Simulation summary

Crystal & Space group & Case & measured & Functional & Remark & Largest atomic spin magnetic moment [μB] \\
\hline
NbO$_{8}$Ti$_{3}$ & C2/m & - & - & revTPSS & - & 0.211 \\
Lu$_{2}$MnO$_{4}$ & P4/ncc & - & - & PBE+U & - & 4.460 \\
TiVS4 & - & sheet & - & HSE06 & doubtful & 1.241 \\
BaCo$_{3}$O$_{12}$Ru$_{4}$ & Im$\bar{3}$ & - & - & PBE+U & - & 2.460 \\
ClGdO$_{4}$S & P2$_{1}$/c & - & - & PBE+U & - & 6.840 \\
spinel In$_{2}$MnO$_{4}$ & - & - & - & PBEsol & - & 3.933 \\
HgNiCl4 & - & sheet & - & r2SCAN+rVV10 & - & 1.611 \\
PrBiTe$_2$Cl$_2$ & P4mm & +1% [110] uniaxial strain, lateral dimensions fixed & - & PBE+D3 & - & 2.132 \\
InCrO3 & R3c & +1% biaxial strain in the (11-20) plane & InCrO3 (Pnma): ordered moment 2.5 μB (for Cr, at 1.5 K, by neutron diffraction, on a polycrystal) & LDA & - & 3.023 \\
Br$_{2}$CoCrS$_{2}$ & - & 2D sheet & - & revPBE & - & 2.762 \\
Li2FeMn3O8 & R3m & - & - & vdW-DF-cx & - & 3.606 \\
LaVSe4 & P-6m2 & - & - & HSE06 & - & 2.187 \\
FO$_{3}$Rb$_{2}$V & Pnma & - & - & r2SCAN & - & 0.000 \\
AgCu$_{2}$F$_{7}$Ni & P$\bar{1}$ & - & - & PBE+U & - & 1.830 \\
AgCr11O17 & R3m & - & - & PBE+U & - & 3.420 \\
Co2CrO5 & Cmcm & - & - & PBE+U & - & 2.590 \\